Simulation summary

Within r2SCAN+rVV10, C4H8N10O8 [P-1] (remark: doubtful) is found to have an electron band mass of 4.23 m_0. Sb2As2Se3Te3 [No. 160] was studied in rev-vdW-DF2 (remark: doubtful: the gap is so narrow that the bands may be inverted), where its directionally averaged hole effective mass (harmonic mean) equals 0.115 m_0. Sn4C2TeSe [No. 187] (at 3 gigapascals) was studied in r²SCAN, where its density of states N(E) averaged over approximately E_F ± 0.2 eV equals 0.365 states/eV per atom. Within r²SCAN, HfIr2Cu [No. 123] is found to have a ΔE_f of -0.68 eV per atom. Ba3Co [No. 65] was studied in HSE06, where its volume per atom equals 48.3 Å3/atom. V2Ni3 [No. 139] was studied in MACE-MPA-0 (machine-learned potential), where its bulk elastic modulus equals 183 GPa. Within MGGAC, PbZn2O3 [No. 71] is found to have a theoretical direct band gap of 2.221 eV. Within PET-OMat-S (machine-learned potential), Na2CdSnCl6 [No. 146] (remark: without LO-TO splitting) is found to have a highest Γ-point phonon frequency of 231 cm-1. YPd2Al3 [No. 191] was studied in r²SCAN (remark: without LO-TO splitting), where its highest Γ-point phonon frequency equals 457 cm-1. HfWMn4 [No. 164] was studied in HSE06, where its density of states N(E) averaged over approximately E_F ± 0.4 eV equals 0.714 states/eV per atom. In5N2As3 [R3m] was studied in r²SCAN, where its density of states N(E) averaged over approximately E_F ± 0.2 eV equals 0.091 states/eV per atom. Within PET-OMat-S (machine-learned potential), Co2PtPd [No. 129] is found to have a G_H of 89.55 GPa, a modulus of elasticity (Hill average) of 228.2 GPa, a stiffness matrix element C11 of 326.3 GPa, a stiffness matrix element C12 of 68.41 GPa, a stiffness matrix element C13 of 124.1 GPa and a stiffness matrix element C33 of 233.8 GPa. Within MACE-MPA-0 (machine-learned potential), Rb2PbCd2Se4 [No. 12] (at 2 gigapascals) is found to have a volume per atom of 30.3 Å3/atom. Within rSCAN, Pt7In [No. 225] (remark: doubtful) is found to have a density of states N(E) averaged over approximately E_F ± 0.2 eV of 1.056 states/eV per atom. Within r²SCAN, Ni3Se4 [C2/m] (on the lattice of Pd3Se4) is found to have a mean nearest-neighbour (NN) spacing of 2.459 Å and an average Ni-site bond length (first coordination sphere) of 2.626 Å. Pb3Cd2S5 [No. 166] was studied in PBEsol, where its directionally averaged hole effective mass (harmonic mean) equals 0.564 m_0. IrNiCuAl2 [No. 156] (at 3 gigapascals) was studied in LDA, where its density of states N(E) averaged over approximately E_F ± 0.2 eV equals 0.448 states/eV per atom. Sc2TiIn [P4/mmm] (on the lattice of Sc2ZrIn) was studied in HSE06, where its density of states N(E) averaged over approximately E_F ± 0.2 eV equals 0.842 states/eV per atom, its mean Fermi speed equals 3.774 10⁵ m/s, its G_H equals 33.46 GPa, its modulus of elasticity (Hill average) equals 84.23 GPa, its stiffness matrix element C11 equals 115.7 GPa and its stiffness matrix element C12 equals 6.11 GPa. Within HSE06, Ca3NbFe2S9 [No. 164] (cell parameters taken from Sr3NbFe2S9) is found to have a density of states N(E) averaged over approximately E_F ± 0.4 eV of 0.237 states/eV per atom, a spin polarization P close to the Fermi level of -11.30 % and a max. atomic spin moment m_s of 3.878 μB. Within PBEsol, Y2MnS4 [No. 227] (+3% axial strain along [001] at fixed cross-section) is found to have a directionally averaged hole effective mass (harmonic mean) of 0.445 m_0, a max. atomic spin moment m_s of 4.262 μB, a magnetocrystalline anisotropy energy (MAE, easy axis positive) of -0.001 meV/atom, a magneto-crystalline anisotropy energy (MAE) per volume (positive values favour an easy axis) of -0.004 MJ/m³, a local orbital moment on the most magnetic species of 0.003 μB and a strain-induced change in total energy of 5.931 meV/atom. Within HSE12s, Pd7Cu [No. 69] is found to have a density of states N(E) averaged over approximately E_F ± 0.2 eV of 0.935 states/eV per atom. TaFeGa5 [No. 123] (ε_biax = -2.25% in the (001) plane) was studied in AM05 (remark: doubtful: the k-mesh, or the interpolation on it, may be too coarse), where its density of states N(E) averaged over approximately E_F ± 0.2 eV equals 0.444 states/eV per atom. SiGe4C3 [No. 121] was studied in rSCAN, where its theoretical E_gap equals 0.62 eV. Within r2SCAN+D4, dicesium uranyl tetrachloride [No. 12] ((001)-plane biaxial strain: +2.25%, cell clamped out of plane) is found to have a static ε_r of 6.4. RbCsO6 [Cmmm] was studied in MACE-MPA-0 (machine-learned potential) (remark: doubtful: it relaxed to a cell whose proportions differ from the given one's by over 8%), where its ΔE_f equals -0.87 eV per atom. Within LDA+SOC, Au6Cu2Zn [No. 69] is found to have a density of states N(E) averaged over approximately E_F ± 0.2 eV of 0.324 states/eV per atom. Within PBEsol+DMFT, CoGaGe [No. 129] (ε_biax = -2.4% in the (001) plane) is found to have a largest long-lived d-shell local moment in the paramagnetic state of 0.242 μB, a max. instantaneous d moment of 1.364 μB and a QP mass enhancement of 1.413. Within HSE06, HfPo [No. 216] (remark: doubtful) is found to have a mean Fermi speed of 2.633 10⁵ m/s. Hf2Zr2S5Se3 [No. 6] was studied in HSE06+D3, where its density equals 5.388 g/cm^3, its mean nearest-neighbour (NN) spacing equals 2.570 Å, its unit cell dimension a equals 6.370 Å, its unit-cell edge length b equals 3.680 Å, its unit cell dimension c equals 12.31 Å and its β angle of the conventional unit cell equals 90.62 deg. C6Cl2N2S4 [No. 14] (ε_biax = -1.2% in the (001) plane) was studied in r2SCAN+D3(BJ) (remark: doubtful), where its directionally averaged hole effective mass (harmonic mean) equals 3.429 m_0. AuInS2 [No. 84] was studied in MGGAC, where its electron band mass equals 1.64 m_0. Within DD-r2SCANH, tin(IV) sulfide [No. 227] (+1.2% [001]/[110] shear strain) is found to have a theoretical E_gap of 2.38 eV. As measured, unstrained SnS2 (2H polytype, hexagonal layered, P-3m1) has a band gap of 2.25 eV (single crystal, 300 K, FTIR optical absorption).